Computed values

crystal & space group & case & functional & remark & result & experiment \\
\hline
monoclinic Ag3 Al1 Ga2 O6 & C2/m & - & DFT-HSE06 & - & calculated lowest direct band-gap energy E$_{dir}$ 2.324 eV & - \\
monoclinic Co1 Fe2 Pd3 & P2/m & - & r2SCAN+rVV10 & - & density of states within about 0.2 eV of the Fermi energy 0.590 states/eV per atom; spin polarization ratio near the Fermi energy -59.82 %; largest local magnetic moment (spin contribution) 3.318 Bohr magnetons & - \\
trigonal S4 Te2 Zr3 & P3m1 & (0001) plane strained biaxially by -2% & rVV10 & - & wavenumber of the lowest-lying optical phonon at the Brillouin zone centre (negative if imaginary) 20.66 cm⁻¹ & - \\
orthorhombic Al6 As5 P1 & C222 & - & DD-r2SCANH & - & calculated electronic band gap 2.22 eV & - \\
tetragonal Ba1 Ga2 Ni1 Rh1 & I$\bar{4}$m2 & - & DFT-PBEsol & - & bulk modulus B 60 GPa & - \\
tetragonal Ba1 Pt1 Zn3 & I4mm & - & DFT-PBEsol & - & ab-plane ρ × λ 11.28 10⁻¹⁶ Ω m²; ρ × λ parallel to the c axis 20.96 10⁻¹⁶ Ω m²; ν$_{VRH}$ 0.365; polycrystalline longitudinal elastic wave velocity v$_l$ 3.237 km/s; transverse acoustic velocity v$_T$ in polycrystalline form 1.490 km/s; Θ$_D$ (elastic) 182.3 K & - \\
WAlSe4 & Cmmm & - & SCAN & - & formation energy -0.30 eV atom⁻¹ & - \\
tetragonal As1 Rh2 Si1 Sr1 & I4mm & - & DFT-HSE06 & - & density of states within about 0.2 eV of the Fermi energy 0.355 states/eV per atom & - \\
Sc2In3AlN6 & Cmmm & - & DFT-r2SCAN & - & calculated lowest direct band-gap energy E$_{dir}$ 1.586 eV & - \\
rhombohedral In1 N1 Zr2 & R$\bar{3}$m & - & r2SCAN+rVV10 & doubtful: it includes the strain energy of another functional's geometry & formation energy -1.26 eV atom⁻¹ & - \\
monoclinic S2 Se4 Sn3 & Cm & (001) plane strained biaxially by +1.5% & DD-r2SCANH & - & calculated electronic band gap 1.68 eV & - \\
hexagonal Co2 Ni3 Ti3 & P$\bar{6}$2m & - & DFT-PBEsol & - & bulk modulus B 189 GPa & - \\
hexagonal BN & - & sheared by +3% between the [0001] and [1$\bar{1}$00] axes & GW (G0W0 from HSE06) & - & calculated lowest direct band-gap energy E$_{dir}$ 6.938 eV & BN (hexagonal (layered), P63/mmc): smallest direct gap = 6.42 eV (film, 300 K, photocurrent excitation spectroscopy) \\
tetragonal Ba1 Mg1 Pd2 Zn1 & I$\bar{4}$m2 & - & DFT-r2SCAN & - & intrinsic resistivity at 300 K 14.2 μΩ-cm & - \\
tetragonal Ga2 Ge1 N4 Zn1 & I$\bar{4}$2m & - & DFT-r2SCAN & - & static relative permittivity 10.0 & - \\
tetragonal Pt1 V4 Zn1 & P4/mmm & - & DFT (LDA) & - & density of states within about 0.2 eV of the Fermi energy 1.053 states/eV per atom & - \\
triclinic O12 Pb5 Sn3 & P1 & (001) plane strained biaxially by +1% & DFT-r2SCAN & - & wavenumber of the lowest-lying optical phonon at the Brillouin zone centre (negative if imaginary) 42.81 cm⁻¹ & - \\
TaV2MoO6 & R3 & at 7.5 GPa & SevenNet-l3i5 (machine-learned potential) & - & volume 11.4 A^3/atom & - \\
triclinic ordered In$_2$STe$_{1.5}$Se$_{0.5}$ & P1 & under biaxial strain of +2% in the (010) plane, other dimensions fixed & DFT-r2SCAN & - & strain energy 4.027 meV per atom; average of the two in-plane principal stresses (tension taken as positive) 0.926 GPa & - \\
trigonal Al1 Sn1 Te3 & P$\bar{3}$1m & - & rVV10 & - & arithmetic mean of the Voigt and Reuss shear moduli 8.00 GPa; polycrystalline Young's modulus (Hill) 21.87 GPa; elastic stiffness constant C$_{11}$ 72.43 GPa; elastic stiffness constant C$_{12}$ 28.12 GPa; elastic stiffness constant C$_{13}$ 10.23 GPa & - \\
monoclinic Na2 O4 Sb1 Y1 & P2/m & - & optB86b-vdW & - & formation energy -2.24 eV atom⁻¹ & - \\
hexagonal diamond Sn & P63/mmc & - & DFT-PBEsol & without LO-TO splitting & ω$_{max}$(Γ) 188 cm⁻¹ & Sn (beta-Sn, body-centred tetragonal, I41/amd): highest zone-centre phonon = 125.1 cm⁻¹ (300 K, Raman scattering) \\
orthorhombic Ga1 Mg2 Si1 & Amm2 & -2.25% uniaxial strain parallel to [100] & DFT-r2SCAN & - & maximum first-shell bond length around gallium 2.933 Å; mean strain normal to the load axis 0.423 % & - \\
orthorhombic Ge2 Hf1 Nb1 & Imm2 & - & DFT-HSE06 & - & volume 19.2 A^3/atom & - \\
orthorhombic Ge3 Pb2 & Imma & - & PET-OMAD-S (machine-learned potential) & - & volume 29.8 A^3/atom & - \\
tetragonal Al2 Sc1 Ti1 Zn4 & P4/mmm & - & DFT-PBEsol & - & elastic stiffness constant C$_{44}$ 66.97 GPa; largest local magnetic moment (spin contribution) 0.322 Bohr magnetons & - \\
rhombohedral Cl6 Na2 Rb1 Y1 & R3 & - & DFT-PBEsol & - & formation energy -2.10 eV atom⁻¹ & - \\
monoclinic Lu1 S4 Ta1 & C2/c & - & DFT-r2SCAN & without LO-TO splitting & ω$_{max}$(Γ) 440 cm⁻¹ & - \\
tetragonal Na2 S1 & P4$_2$/mnm & - & DFT-HSE06 & - & calculated electronic band gap 2.82 eV & - \\
La6LuScO2 & Fm-3m & -0.5% biaxial strain in the (001) plane & DFT-HSE06 & - & density of states within about 0.2 eV of the Fermi energy 0.671 states/eV per atom; strain energy 0.404 meV per atom; average of the two in-plane principal stresses (tension taken as positive) -0.488 GPa & - \\
Cu3Au-type VIr$_3$ & - & - & DFT (LDA) & without LO-TO splitting & ω$_{max}$(Γ) 194 cm⁻¹ & - \\
cubic C1 Hf3 N3 Nb1 & Pm$\bar{3}$m & - & DFT-r2SCAN & - & volume 11.6 A^3/atom & - \\